crystal; case; method; computed direct gap E_g,dir [eV]; experiment
c-boron nitride; +2.4% [110] uniaxial strain, lateral dimensions fixed; HSE06; 10.10; BN (hexagonal layered, P63/mmc): smallest direct gap = 6.36 eV (film, 300 K, photocurrent excitation spectroscopy)